Simulation summary

Fe6Co2PtNi3 (space group Pm) (+2.4% biaxial strain in the (001) plane) was studied in DFT (PBE), where its atomic volume equals 12 A^3/atom.

rhombohedral Si$_5$Ge$_3$Sn$_2$ (space group R3m) (at p = 2 GPa) was studied in DFT-LDA, where its N(E) within ~0.2 eV of E$_F$ equals 0.151 states/eV per atom.

Within DFT (PBEsol), trigonal GaYN$_2$ (space group P3m1) (remark: without LO-TO splitting) is found to have a highest phonon wavenumber at q = 0 (without LO–TO splitting) of 629 cm⁻¹.

Within DFT-LDA, rock-salt MgSe (space group Fm-3m) is found to have an atomic volume of 20 A^3/atom.

monoclinic Sc$_5$Al$_3$N$_8$ (space group C2/m) was studied in DFT (PBEsol), where its directional harmonic mean hole mass ⟨1/m$_h$*⟩⁻¹ equals 0.423 mₑ.

trigonal ScYAl$_2$O$_6$ (space group P$\bar{3}$m1) (at p = 2.5 GPa) was studied in HSE06 hybrid DFT, where its theoretical energy gap equals 5.6 eV.

Within PBEsol+SOC, orthorhombic PtPdSi$_2$ (space group Pmc2$_1$) is found to have a N(E) within ~0.2 eV of E$_F$ of 0.249 states/eV per atom.

monoclinic Ti$_2$TaNbN$_4$ (space group P2/m) (+2.4% shear, axes [001] and [010]) was studied in DFT (PBE), where its N(E) within ~0.2 eV of E$_F$ equals 0.445 states/eV per atom, its energy relative to the unstrained structure equals 2.904 meV/atom and its τ equals 3.856 GPa.

Within MACE-MPA-0 (machine-learned potential), monoclinic TiFe$_3$B$_4$ (space group Pm) is found to have an arithmetic mean of the Voigt and Reuss shear moduli of 139.3 GPa, a Young's modulus (Voigt–Reuss–Hill average) of 345.2 GPa, a ν$_H$ of 0.239, a longitudinal sound velocity v$_l$ (polycrystalline) of 7.991 km/s, a S-wave velocity of the polycrystalline material of 4.678 km/s and a Debye temperature from elastic wave velocities of 758.6 K.

rhombohedral HgMgO$_2$ (space group R3m) was studied in DFT (PBEsol), where its enthalpy of formation equals -1.4 eV per atom.

PdMn (space group P4/mmm) was studied in DFT (PBEsol) (remark: not the ground state), where its atomic volume equals 14 A^3/atom. In experiments on it, the volume is 14.84 Å³/atom (diffraction).

monoclinic TaZrS$_4$ (space group P2/m) was studied in rev-vdW-DF2 (remark: doubtful: it includes the strain energy of another functional's geometry), where its enthalpy of formation equals -1.4 eV per atom.

Within mBJ, Tl6SeO6 (space group R-3) (on the lattice of Tl6TeO6) is found to have a conduction-band effective mass of 0.53 mₑ.

Within EAM (force field), CoAg (space group P-3m1) is found to have a C$_{44}$ of 40.74 GPa, a ν$_H$ of 0.350, a longitudinal sound velocity v$_l$ (polycrystalline) of 4.583 km/s, a S-wave velocity of the polycrystalline material of 2.203 km/s and a Debye temperature from elastic wave velocities of 304.0 K.

Within PET-OMat-S+D3(BJ) (machine-learned potential), CaH2 (space group Fm-3m) is found to have a lowest zone-centre optic mode frequency (negative when imaginary) of 727.9 cm⁻¹.

Within DFT (PBE), monoclinic CaCrCl$_5$ (space group C2/c) (in the CaTiCl$_5$ lattice) is found to have a largest local magnetic moment (spin contribution) of 2.844 μB.

Within MACE-MPA-0 (machine-learned potential), monoclinic Ni₆PdIrSi₈ (space group Pm, #6) is found to have an arithmetic mean of the Voigt and Reuss shear moduli of 68.91 GPa, a Young's modulus (Voigt–Reuss–Hill average) of 181.1 GPa, a ν$_H$ of 0.314, a longitudinal sound velocity v$_l$ (polycrystalline) of 5.973 km/s, a S-wave velocity of the polycrystalline material of 3.110 km/s and a Debye temperature from elastic wave velocities of 443.5 K.

tetragonal Pb$_3$ZrTi$_2$O$_9$ (space group P4mm) was studied in DFT-LDA, where its cell parameter a equals 3.930 Å, its c-axis length equals 12.35 Å, its ρ equals 8.292 g cm⁻³, its mean NN distance equals 2.037 Å, its minimum first-shell distance around O equals 1.771 Å and its distance from oxygen to the furthest atom in its first coordination sphere equals 2.166 Å.

Within r2SCAN meta-GGA, zinc-blende lithium bromide is found to have an atomic volume of 25 A^3/atom. In the lab, LiBr (Fm-3m) shows a volume of 20.81 Å³/atom (diffraction).

tetragonal K$_2$La$_2$Si$_3$O$_{10}$ (space group I4/mmm) was studied in MACE-MPA-0 (machine-learned potential), where its K$_0$ equals 119 GPa.

Within DFT (PBEsol), trigonal MgCd$_2$Te$_3$ (space group P3m1) (-1.2% uniaxial deformation along [11$\bar{2}$0]) is found to have a cell parameter a of 4.589 Å, a c-axis length of 22.45 Å, a ρ of 5.173 g cm⁻³, a mean NN distance of 2.795 Å, a minimum first-shell distance around Mg of 2.783 Å and a distance from magnesium to the furthest atom in its first coordination sphere of 2.789 Å.

hexagonal CaCuP (space group P6$_3$/mmc) ((0001) plane strained biaxially by +1.5%, remaining dimensions unchanged) was studied in r2SCAN meta-GGA, where its energy relative to the unstrained structure equals 5.513 meV/atom and its average in-plane stress (σ$_{xx}$ + σ$_{yy}$)/2 (tensile > 0) equals 3.389 GPa.

Within PET-MAD-S 1.6 (machine-learned potential), Al₃As₅GaIn (space group R3m) (+0.75% biaxial strain in the (0001) plane) is found to have an energy relative to the unstrained structure of 1.128 meV/atom and an average in-plane stress (σ$_{xx}$ + σ$_{yy}$)/2 (tensile > 0) of 1.019 GPa.

tetragonal Pb$_3$Zr$_2$O$_7$ (space group I4/mmm) was studied in SevenNet-l3i5 (machine-learned potential), where its atomic volume equals 16 A^3/atom.